Calculated properties

Experimentally, C22H14N2 (P21/c) has a volume of 9.59 Å³/atom (293 K, diffraction). When C₂₂H₁₄N₂ [P2₁/c] is calculated with rVV10, the V/N is 9 Å³/atom.

As measured, PbTe (Fm-3m) has a volume of 33.73 Å³/atom (diffraction). When PbTe [Cmcm] is calculated with r²SCAN+rVV10, the V/N is 34 Å³/atom.

We ran GGA-PBEsol on RbAmO₂F₂ [R3̄m] (+1.5% biaxial strain in the (11-20) plane) and found that its V/N is 17 Å³/atom.

We ran PET-OMat-S (machine-learned potential) on Zr₂FeN [P6₃/mmc] and found that its V/N is 15 Å³/atom.

When Fe₂NiAl₂B₂ [Cmmm] is calculated with GGA-PBEsol, the V/N is 10 Å³/atom.

When Ti₈Ir [I4/mmm] (at 4 GPa) is calculated with GGA-PBEsol, the V/N is 15 Å³/atom.

When VCoGe [Pnma] is calculated with GGA-PBEsol, the V/N is 12 Å³/atom.

We ran SevenNet-0 (machine-learned potential) on PbSrTi2O6 [P4/mmm] and found that its V/N is 12 Å³/atom.

When Ag₅Zn₂ [I4/mmm] is calculated with r²SCAN+SOC, the V/N is 16 Å³/atom.

Experiment gives unstrained C5H9NO6S (P-1) a volume of 10.08 Å³/atom (295 K, diffraction). When C5H9NO6S [P-1] (+1.5% uniaxial strain along [001]) is calculated with r²SCAN+D3(BJ), the V/N is 10 Å³/atom.

When C₃H₆CrN₂O₆ [P2₁/m] is calculated with rVV10, the V/N is 10 Å³/atom.

We ran r²SCAN on CrMoC₂ [P6̄m2] and found that its V/N is 9 Å³/atom.

We ran MEAM (force field) on Pd₂Cu₁₃ [P1̄] (+3% biaxial strain in the (001) plane) and found that its V/N is 12 Å³/atom.

When TaMoC₂ [P6̄m2] is calculated with HSE, the V/N is 11 Å³/atom.

We ran MACE-MPA-0 (machine-learned potential) on MgCd₃SeSTe₂ [Cm] and found that its V/N is 31 Å³/atom.

We ran SevenNet-l3i5 (machine-learned potential) on Au₄Ag₃ [Immm] and found that its V/N is 18 Å³/atom.

When B₅P₂Bi₂Sb [R3m] (-3.6% biaxial strain in the (11-20) plane) is calculated with PET-OMat-S (machine-learned potential), the V/N is 16 Å³/atom.

When ScInN₂ [P3m1] (-3.6% uniaxial strain along [0001]) is calculated with SevenNet-l3i5 (machine-learned potential), the V/N is 15 Å³/atom.

We ran r²SCAN on InAlS₂ [I4̄2d] and found that its V/N is 25 Å³/atom.

When YNiAg [Pmma] is calculated with r²SCAN, the V/N is 20 Å³/atom.

When Cu₃TaS₃Te [R3m] (+1% uniaxial strain along [1-100]) is calculated with MACE-MPA-0 (machine-learned potential), the V/N is 23 Å³/atom.

We ran PET-OMat-S (machine-learned potential) on Ti₂Co₈Zn₃InGa₂ [I4/mmm] and found that its V/N is 13 Å³/atom.

When NbCo₂Al₅ [I4/mmm] is calculated with GGA-PBEsol, the V/N is 13 Å³/atom.

Measurements on unstrained CdSe (P63mc) find a volume of 28.05 Å³/atom (diffraction). When CdSe [Fm3̄m] (-0.75% uniaxial strain along [001]) is calculated with GGA-PBEsol, the V/N is 22 Å³/atom.